Q: What does HSE06@PBE give for rock-salt yttrium nitride(001) (17.2 Å slab)?
A: The calculated band gap is 1.32 eV.
Experimentally, bulk YN (Fm-3m) has a band gap of 1.5 eV.

Task: estimate the DFT-PBEsol result for MgZnSe2(11-20) (No. 160) (10.2 Å slab).
Answer: calculated band gap 2.13 eV

Task: estimate the DFT-PBEsol result for SrCa3Si8 (No. 21).
Answer: calculated band gap 0.00 eV

Task: estimate the HSEsol result for SiGe(11-20) (No. 164) (7.9 Å film with H-terminated surfaces).
Answer: calculated band gap 2.05 eV
Experiment gives Si0.5Ge0.5 (alloy, amorphous) an optical gap of 1.43 eV (film, hydrogenated a-Si,Ge:H, about 50 at.% Ge, magnetron sputtered, Tauc plot).

Task: estimate the HSE06@PBE result for GaAl2PAs2(010) (No. 44) (18.0 Å slab).
Answer: calculated band gap 1.69 eV

Task: estimate the PBEsol+D3 result for zinc-blende gallium phosphide(110) (No. 216) (7.7 Å slab).
Answer: calculated band gap 1.11 eV
In the lab, bulk GaP (zinc blende, F-43m) shows a band gap of 2.26 eV (indirect).

Task: estimate the HSE06@PBE result for Ga3Al2Sb5 (No. 44).
Answer: calculated band gap 1.07 eV
Experimentally, Al0.4Ga0.6Sb (alloy, F-43m) has a band gap of 1.16 eV (300 K, cast ingot, p-type 8.6e17 to 2.8e18 cm-3, optical).

Q: What does DFT-PBE give for Al4P2SbAs (No. 6)?
A: The calculated band gap is 0.57 eV.

Q: What does DFT-r2SCAN give for Rb2PdC2(11-20) (No. 164) (8.0 Å slab)?
A: The calculated band gap is 1.04 eV.
In the lab, Rb2PdC2 (P-3m1) shows an optical gap of 2.77 eV (at the absorption edge's inflection point, at an unstated temperature, by diffuse reflectance, on a powder).

Q: What does HSEsol give for MgSn4GeO6 (No. 25)?
A: The calculated band gap is 0.59 eV.

Q: What does HSE06@PBE give for PbMg2I3Br3 (No. 6)?
A: The calculated band gap is 2.97 eV.

Task: estimate the DFT-PBE result for the (11-20) surface of Cd3ZnSe2Te2 (P3m1) (11.1 Å film).
Answer: calculated band gap 1.26 eV

Q: What does DFT (LDA) give for CsCl-type ScRh(110) (13.5 Å slab)?
A: The calculated band gap is 0.00 eV.
In the lab, bulk ScRh (CsCl type, Pm-3m) shows a band gap of 0 eV (a metal, no gap).

Task: estimate the DFT-PBE result for Li4Ga4Al2SnGe (Cm).
Answer: calculated band gap 0.00 eV

Q: What does DFT-PBE give for CdZn3S2Se2 (No. 35)?
A: The calculated band gap is 1.34 eV.

Task: estimate the HSE06@PBE result for Bi2SeTe2 (No. 160).
Answer: calculated band gap 0.76 eV
When Bi2SeTe2 (kawazulite, rhombohedral tetradymite-type, R-3m) is measured, the band gap is 0.28 eV (295 K, infrared transmission).

Task: estimate the DFT-HSE06 result for galena (lead sulfide).
Answer: calculated band gap 0.95 eV
In experiments on it, the band gap is 0.4 eV (298 K).

Task: estimate the vdW-DF-C09 result for AlIn3BP5 (No. 8).
Answer: calculated band gap 0.37 eV

Q: What does DFT-PBE give for LiCuH2(110) (No. 122) (9.0 Å slab)?
A: The calculated band gap is 1.65 eV.

Q: What does optB88-vdW give for CdSnAs2 (R-3m)?
A: The calculated band gap is 0.00 eV.
When CdSnAs2 (chalcopyrite, I-42d) is measured, the band gap is 0.26 eV (298 K).

Task: estimate the DFT (LDA) result for GaAlInB5N8 (No. 6).
Answer: calculated band gap 2.60 eV

Q: What does DFT-HSE06 give for InGa2PAs2 (No. 156)?
A: The calculated band gap is 0.92 eV.

Task: estimate the r2SCAN+D4 result for LiAgBi2O6 (No. 146).
Answer: calculated band gap 0.00 eV

Q: What does DFT-HSE06 give for zinc-blende boron phosphide(110) (No. 216) (4.8 Å slab) (remark: doubtful: the step to a band edge, which was taken from another method's bands, may not hold here)?
A: The calculated band gap is 0.23 eV.
Experimentally, bulk BP (zinc blende, F-43m) has a band gap of 2.0 eV.

Q: What does HSEsol give for a two-dimensional crystal of As4SeS5?
A: The calculated band gap is 3.07 eV.

Task: estimate the DFT (LDA) result for In2Ga2AlP5(11-20) (No. 160) (6.0 Å slab).
Answer: calculated band gap 0.48 eV

Task: estimate the HSE06@PBE result for the (001) surface of rock-salt BaO (Fm-3m) (8.2 Å film).
Answer: calculated band gap 3.25 eV
Experiment gives bulk BaO (Fm-3m) a band gap of 3.8 eV.

Task: estimate the DFT (LDA) result for a two-dimensional crystal of δ-gallium selenide (No. 186) (1-layer).
Answer: calculated band gap 1.88 eV
Experimentally, GaSe (P63mc) has a band gap of 3.0 eV (film, 2 layers, 77 K, scanning tunnelling spectroscopy).

Q: What does DFT-PBEsol give for LaCu2Ge2(100) (No. 139) (8.4 Å slab)?
A: The calculated band gap is 0.00 eV.

Q: What does WC give for Al5Cu2Ni3 (C2/m)?
A: The calculated band gap is 0.00 eV.

Task: estimate the DFT (LDA) result for GeBi2Te4 (No. 166).
Answer: calculated band gap 0.52 eV
In experiments on it, the band gap is 0.2 eV.

Task: estimate the DFT-PBEsol result for a slab cut parallel to the (110) plane of WMo2 (thickness ≈ 9 Å, Ta substituted for the outermost Mo).
Answer: calculated band gap 0.00 eV